Calculated properties

With optPBE-vdW, we obtain for Cs4RhO4 (space group I4/m) (remark: not the ground state) a calculated largest gap near EF of 0.350 eV and a calculated energy separation between the highest filled and lowest empty states of 0.350 eV.

Calculations on a neutral oxygen vacancy (V(O)) (4-fold site) in gallium(III) oxide (space group P6_3/mmc, No. 194) (supercell size: 40 atoms) with DFT-HSE06 yield a calculated largest gap near EF of 2.514 eV and a calculated energy separation between the highest filled and lowest empty states of 2.514 eV. In experiments on undoped Ga2O3 (C2/m), the band gap is 4.9 eV (direct).

Calculations on W2S3Se (space group P1) with DD-r²SCANH yield a calculated largest gap near EF of 1.506 eV and a calculated energy separation between the highest filled and lowest empty states of 1.506 eV.

Calculations on a freestanding sheet of ZrSnS4 with DFT-HSE06 yield a calculated largest gap near EF of 1.195 eV and a calculated energy separation between the highest filled and lowest empty states of 1.195 eV.

Calculations on Cs3RbBr4 (space group I4/mmm, No. 139) with DFT-HSE06 yield a calculated largest gap near EF of 5.378 eV and a calculated energy separation between the highest filled and lowest empty states of 5.378 eV.

Calculations on a neutral Ar interstitial in LiAgCl2 (space group P-4m2) (32-atom cell) with DD-PBE0 yield a calculated largest gap near EF of 5.523 eV and a calculated energy separation between the highest filled and lowest empty states of 5.523 eV.

With DFT-PBEsol, we obtain for HfGe2SiO8 (space group C2/m, No. 12) a calculated largest gap near EF of 2.339 eV and a calculated energy separation between the highest filled and lowest empty states of 2.339 eV.

With DFT-PBEsol, we obtain for a neutral chlorine vacancy (V(Cl)) (2-fold site) in a sheet of silver tetrachloroaurate (supercell size: 36 atoms) (remark: doubtful) a calculated largest gap near EF of 0.407 eV.

With DFT-HSE06, we obtain for bismuth on the germanium site (Bi(Ge)) in thortveitite-type scandium pyrogermanate (on 1 of 6 sublattice sites) a calculated largest gap near EF of 2.513 eV, a calculated energy separation between the highest filled and lowest empty states of 1.717 eV, a total spin moment ms of the cell of 1 μB and a largest local magnetic moment (spin contribution) of 0.245 μB.

Calculations on bismuth on the sulfur site (Bi(S)) (site 2 of 2) in silicon disulfide (space group P2_1/c, No. 14) (on 1 of 24 sublattice sites) with PBEsol+D3 (remark: doubtful) yield a calculated largest gap near EF of 0.972 eV.

Calculations on lead on the scandium site (Pb(Sc)) in zircon-type scandium vanadate (space group I4_1/amd, No. 141) (Pb doping level: 25%) with DFT-HSE06 (remark: doubtful: a hybrid seldom loses a moment, so this one has probably kept a false state from its start) yield a calculated largest gap near EF of 1.998 eV, a calculated energy separation between the highest filled and lowest empty states of 0.000 eV, a total spin moment ms of the cell of 0.000 μB and a largest local magnetic moment (spin contribution) of 0.000 μB. Experimentally, undoped ScVO4 (I41/amd) has an optical gap of 3.49 eV (77 K, lowest band of the luminescence excitation spectrum).

Calculations on monoclinic yttrium niobate with PBEsol+U yield a calculated largest gap near EF of 3.677 eV and a calculated energy separation between the highest filled and lowest empty states of 3.677 eV. When it is measured, the band gap is 4.55 eV (monoclinic fergusonite, powder, UV-vis diffuse reflectance).

With DFT-HSE06, we obtain for a neutral gold vacancy (V(Au)) in KAu2PSe4 (space group I222, No. 23) (supercell size: 32 atoms) a calculated largest gap near EF of 1.725 eV and a calculated energy separation between the highest filled and lowest empty states of 0.000 eV.

With BEEF-vdW, we obtain for nickel on the boron site (Ni(B)) in wurtzite boron nitride (on 1 of 36 sublattice sites) a calculated largest gap near EF of 3.610 eV and a calculated energy separation between the highest filled and lowest empty states of 0.522 eV. Measurements on undoped BN (h-BN, P63/mmc) find a band gap of 6.1 eV.

Calculations on carbon on the oxygen site (C(O)) (next to 2 Sn) in lanthanum stannate pyrochlore (on 1 of 28 sublattice sites) with DD-RSH-CAM yield a calculated largest gap near EF of 3.549 eV, a calculated energy separation between the highest filled and lowest empty states of 3.549 eV, a total spin moment ms of the cell of 2 μB and a largest local magnetic moment (spin contribution) of 1.201 μB. Experimentally, undoped La2Sn2O7 (pyrochlore, Fd-3m) has a band gap of 4.5 eV.

Calculations on S substituting for Po in FrLiZnPo2 (space group I-4m2) (1 in 10) with DFT-HSE06 yield a calculated largest gap near EF of 1.330 eV and a calculated energy separation between the highest filled and lowest empty states of 1.330 eV.

Calculations on Ta substituting for Y in Y2Si2O7 (space group P21/m) (1 in 8) with optB88-vdW yield a calculated largest gap near EF of 4.133 eV and a calculated energy separation between the highest filled and lowest empty states of 0.698 eV.

Calculations on bismuth(III) selenide (space group P-1, No. 2) with DFT (LDA) yield a calculated largest gap near EF of 0.902 eV and a calculated energy separation between the highest filled and lowest empty states of 0.902 eV. Measurements on Bi2Se3 (tetradymite, R-3m) find a band gap of 0.27 eV (298 K).

With DFT-r2SCAN, we obtain for boron on the germanium site (B(Ge)) in ZnAl2GeN4 (space group I-42m, No. 121) (on 1 of 5 sublattice sites) a calculated largest gap near EF of 3.296 eV and a calculated energy separation between the highest filled and lowest empty states of 0.000 eV.

Calculations on As2Se3 (space group C2/m) with OFR2 yield a calculated largest gap near EF of 0.718 eV and a calculated energy separation between the highest filled and lowest empty states of 0.718 eV. In experiments on As2Se3 (amorphous), the optical gap is 1.76 eV (300 K, liquid quenched).

With DFT-HSE06, we obtain for Sn substituting for Ge (site 1 of 2) in ScGeSbTe4 (space group Cm) (12.5% Sn) (remark: doubtful: the cells may differ in a second way, such as a distortion that only some of them made, so their differences needn't come from the stated change) a calculated largest gap near EF of 0.513 eV and a calculated energy separation between the highest filled and lowest empty states of 0.513 eV.

Calculations on vanadium on the tin site in pyrochlore gadolinium stannate (on 1 of 8 sublattice sites) with DFT-HSE06 (remark: doubtful) yield a calculated largest gap near EF of 3.265 eV. Experimentally, undoped Gd2Sn2O7 (Fd-3m) has a band gap of 4.9 eV (experimental value quoted from Pei et al.).

With DFT-HSE06, we obtain for phosphorus on the oxygen site (P(O)) (next to 1 In and 2 Ta) in wolframite indium tantalate (space group P2/c, No. 13) (P doping level: 12.5%) a calculated largest gap near EF of 0.863 eV and a calculated energy separation between the highest filled and lowest empty states of 0.000 eV.

With vdW-DF-cx, we obtain for W4MoS7Se3 (space group Cm, No. 8) a calculated largest gap near EF of 1.038 eV and a calculated energy separation between the highest filled and lowest empty states of 1.038 eV.